Calculated properties

Compound & Space group & Method & Result & observed \\
\hline
Cu$_{2}$MgSnSe$_{4}$ (copper magnesium tin selenide) & Pmn2$_{1}$, no. 31 & DFT (r2SCAN) & r²SCAN bandgap excluding SOC 0.29 eV & - \\
La$_{2}$Pt$_{3}$AuSb$_{4}$ (lanthanum platinum gold antimonide) & P$\bar{4}$m2, no. 115 & DFT (r2SCAN) & volume-specific absorption cross-section σ$_{abs}$/V of a small sphere in H₂O (400–700 nm) 16 μm²/μm³; volume-specific absorption cross-section σ$_{abs}$/V of a small sphere in H₂O (700–1350 nm) 6.6 μm²/μm³ & - \\
rhombohedral LaAlO$_{3}$ & R$\bar{3}$c, no. 167 & DFT (r2SCAN) & La-site V$_{zz}$ 2.19 ×10²¹ V/m²; EFG asymmetry parameter η at the La site 0.00; magnitude of the La quadrupole coupling constant 10.9 MHz; highest La NQR frequency 2.34 MHz; Al-site V$_{zz}$ 0.053 ×10²¹ V/m²; EFG asymmetry parameter η at the Al site 0.00 & quadrupole coupling = 7.1 MHz (for La, give or take 0.4, for ¹³⁹La, by nuclear magnetic resonance, on a powder) \\
Zr$_{3}$Ni$_{3}$As$_{4}$ (zirconium nickel arsenide) & I$\bar{4}$3d, no. 220 & DFT (r2SCAN) & B/G 1.99; v$_{l}$ 5.68 km/s; sound velocity v$_{T}$ (shear mode) 3.12 km/s; average sound velocity 3.47 km/s; Debye temp. 410 K; lower limit of lattice thermal conductivity 1.0 W/m·K & - \\
Ba-Pt-Al compound Ba$_{2}$Pt$_{2}$Al & C2/c, no. 15 & DFT (r2SCAN) & mean Bader atomic volume of barium 26.7 Å^3; mean Bader atomic volume of platinum 31.3 Å^3; mean Bader atomic volume of aluminum 15.1 Å^3 & - \\
La$_{4}$Al$_{6}$O$_{15}$ (lanthanum aluminum oxide) & C2/c, no. 15 & DFT (r2SCAN) & second-order elastic constant C$_{11}$ 148 GPa; second-order elastic constant C$_{12}$ 64.9 GPa; second-order elastic constant C$_{13}$ 85.0 GPa; second-order elastic constant C$_{22}$ 135 GPa; second-order elastic constant C$_{23}$ 60.1 GPa; second-order elastic constant C$_{33}$ 114 GPa & - \\
Mg-Zn-In compound Mg$_{8}$ZnIn$_{2}$ & Immm, no. 71 & DFT (r2SCAN) & atomic volume 21.9 A^3/atom & - \\
NaAcTi$_{2}$O$_{6}$ (sodium actinium titanium oxide) & Imm2, no. 44 & hybrid DFT (HSE06) & computed minimum vertical gap between the valence and conduction bands 3.48 eV; computed energy gap including spin-orbit interaction 3.47 eV; computed minimum vertical band gap in the presence of SOC 3.47 eV & - \\
C17H18Br2N2O & C2/c & r2SCAN+rVV10 & computed minimum vertical gap between the valence and conduction bands 2.19 eV & - \\
o-Zr$_{3}$N$_{4}$ & - & DFT (r2SCAN) & B/G 2.13; v$_{l}$ 7.29 km/s; sound velocity v$_{T}$ (shear mode) 3.92 km/s; average sound velocity 4.37 km/s; Debye temp. 562 K; lower limit of lattice thermal conductivity 1.6 W/m·K & - \\
CmHO & F$\bar{4}$3m, no. 216 & r2SCAN shifted to the HSE06 gap & E$_{onset}$ (direct absorption, α = 10/μm) 4.05 eV; direct-transition absorption coefficient α(589 nm) 0.00 per μm; ideal PCE at 0.5 μm absorber thickness (direct transitions only) 0.0 % & - \\
Dion–Jacobson CsLaTa$_{2}$O$_{7}$ & - & r2SCAN with spin–orbit coupling & valence-band spin splitting 0.00 meV; spin-splitting parameter α of the valence band 0.00 eV Å; conduction band spin-splitting energy 0.00 meV; spin-splitting strength α in the conduction band 0.00 eV Å & - \\
C$_{3}$H$_{6}$ClN$_{3}$ & P2$_{1}$/c, no. 14 & hybrid DFT (HSE06) & computed minimum vertical gap between the valence and conduction bands 5.88 eV; computed energy gap including spin-orbit interaction 5.78 eV & - \\
SrHgNpI$_{6}$ (strontium mercury neptunium iodide) & P312, no. 149 & r2SCAN+rVV10 & E$_{hull}$ 138 meV atom⁻¹; E$_{coh}$ 3.01 eV per atom; calculated density 5.13 g cm⁻³; formation energy E$_{f}$ calculated with spin–orbit coupling (SOC) -1.171 eV per atom & - \\
Y2Pt3Cu & P63/mmc & DFT (r2SCAN) & wavelength at the reflectance minimum 740 nm; reflectivity at the dip wavelength 51 % & - \\
C$_{26}$H$_{30}$N$_{2}$NiO$_{4}$P$_{2}$S$_{4}$ & P$\bar{1}$, no. 2 & r2SCAN+rVV10 & average N Bader charge -1.33 e; average H Bader charge 0.07 e; average Ni Bader charge 1.02 e; average C Bader charge 0.12 e; average P Bader charge 2.65 e; average O Bader charge -1.26 e & - \\